First-principles data

crystal  space group  case  measured  theory  remark  result
Fe3GaO  Pm-3m  -  -  DFT (PBEsol)  doubtful  density of states within about 0.2 eV of the Fermi level 0.794 states/eV per atom
Zr2Co2AsSb  #160  -  -  DFT (PBE)  -  electron effective mass 2.02 m_e
rhombohedral LaAlO3  R-3c  +2% biaxial strain in the (0001) plane  unstrained LaAlO3 (R-3c): band gap = 5.6 eV (single crystal, optical measurement)  DFT (PBEsol)  -  computed band gap 3.97 eV
Zr2SnO3  #187  -  -  DFT (PBEsol)  -  density 6.929 g/cm³; mean distance to the nearest neighbour 2.312 Å; lattice constant a 3.114 Å; lattice constant c 9.962 Å; mean distance from the Sn site to its 14 nearest neighbours 3.084 Å
ZnGeO2  P4/nmm  -  -  DFT (r2SCAN)  -  volume 14.7 Å³/atom
TiSiC2  #186  12 GPa  -  DFT (PBE)  -  volume 11.1 Å³/atom
PbZrO2Se  P4/mmm  at 10 GPa  -  DFT (PBEsol)  -  change in volume -7.692 %
K2Ag2GeSe4  #70  -  -  DFT (PBE)  -  volume 29.2 Å³/atom
Ta2W2Mo3  #12  -0.8% isotropic strain within the (001) plane  -  EAM (force field)  -  energy relative to the unstrained cell 2.884 meV/atom; mean in-plane stress, positive in tension -3.567 GPa
Ga4Al2P3Bi3  #115  -  -  DFT-LDA  -  volume 24.7 Å³/atom
Sn3As2  Pn-3m  at 0.5 GPa  -  DFT (PBE)  doubtful: the k-mesh, or the interpolation on it, may be too coarse  density of states within about 0.2 eV of the Fermi level 0.284 states/eV per atom
Mn2ZrTiO6  #146  -  -  hybrid DFT (HSE06)  not the ground state  largest spin moment on one atom 4.550 μB
naquite (iron monosilicide)  -  8 GPa  FeSi (cubic B20, P213) at ambient pressure: highest zone-centre phonon = 454 cm⁻¹ (single crystal, 4 K, far-infrared reflectivity)  DFT (r2SCAN)  without LO-TO splitting  highest zone-center phonon 511 cm-1
Fe6PtPd5  #123  -  -  EAM (force field)  -  lowest optical phonon at the zone centre (negative if imaginary) 39.29 cm⁻¹
bismuth tantalate  #65  -  BiTaO4 (Pnna): volume = 13.72 Å³/atom (diffraction)  MACE-MPA-0+D3(BJ) (machine-learned potential)  -  volume 14.3 Å³/atom
GeSi2O6  #5  +1% [010] uniaxial strain  -  DFT (PBE)  -  lattice constant a 8.797 Å; lattice constant b 5.054 Å; lattice constant c 5.568 Å; density 3.016 g/cm³; mean distance to the nearest neighbour 1.645 Å; shortest distance from O to its first shell of neighbours 1.628 Å
LiAgGeO3  Pmm2  +1% uniaxial strain along [001]  -  DFT (PBE)  -  volume 14.1 Å³/atom
LaBiAl2O6  #155  (0001)-plane biaxial strain: +1.5%, cell clamped out of plane  -  DFT (PBE)  -  mean distance to the nearest neighbour 2.049 Å; shortest distance from Al to its first shell of neighbours 1.943 Å; longest distance from Al to its first shell of neighbours 1.957 Å
SnZr2WSe8  P3m1  -  -  GFN1-xTB (tight binding)  doubtful: it relaxed to a cell whose proportions differ from the given one's by over 8%  density of states within about 0.4 eV of the Fermi level 0.476 states/eV per atom
TaSiC2  #156  -2.4% [0001] uniaxial strain  -  SevenNet-l3i5 (machine-learned potential)  -  volume 12.2 Å³/atom
TiSi3O8  P2/m  -  -  DFT (PBE)  -  hole mass (harmonic mean over directions) 1.663 m_e; shear modulus (Hill average) 169.0 GPa; Young's modulus (Hill average) 414.0 GPa; Poisson's ratio (Hill average) 0.225; longitudinal speed of sound in a polycrystal 10.71 km/s
Zr2NbN3  #139  +1% [001] uniaxial strain  -  vdW-DF2  -  density of states within about 0.2 eV of the Fermi level 0.410 states/eV per atom
Ga5InN6  #156  (0001)-plane biaxial strain: +1%, cell clamped out of plane  -  r2SCAN+rVV10  -  hole mass (harmonic mean over directions) 0.584 m_e; energy relative to the unstrained cell 3.326 meV/atom; mean in-plane stress, positive in tension 4.329 GPa
PtTe  #166  -  -  PBE+D3(BJ)  -  density of states within about 0.2 eV of the Fermi level 0.472 states/eV per atom; mean Fermi velocity 8.422 10⁵ m/s
HfGe3O8  #47  -  -  PW91  -  electron effective mass 0.23 m_e
Ta3Al5  #47  -  -  LAK  -  density of states within about 0.2 eV of the Fermi level 0.422 states/eV per atom
BaSrTa2O6  Amm2  -  -  PET-MAD-S 1.6 (machine-learned potential)  -  volume 13.3 Å³/atom
TaNbW2S8  #1  -3% isotropic strain within the (100) plane  -  vdW-DF2  doubtful: the average over energy may be far from the value at the Fermi level itself, and can even change the other way  density of states within about 0.4 eV of the Fermi level 0.436 states/eV per atom
A15 vanadium-gallium  -  -  density = 6.64 g/cm³ (x-ray lattice parameters), a = 4.817 Å (A15)  DFT (PBE)  -  density 6.691 g/cm³; mean distance to the nearest neighbour 2.470 Å; lattice constant a 4.798 Å; shortest distance from Ga to another atom 2.682 Å
WMoS2Se2  #6  -1% isotropic strain within the (001) plane  -  PBE+D3(BJ)  doubtful  electron effective mass 0.49 m_e
calcite-type magnesium carbonate  -  -  volume = 9.30 Å³/atom (diffraction)  MACE-MPA-0 (machine-learned potential)  -  volume 9.7 Å³/atom
2H-SiC  P63mc  started as wurtzite  SiC (phase not stated): formation enthalpy = -62.76 kJ/mol (298 K)  revPBE+D3(BJ)  doubtful: it includes the strain energy of another functional's geometry  formation energy -0.35 eV/atom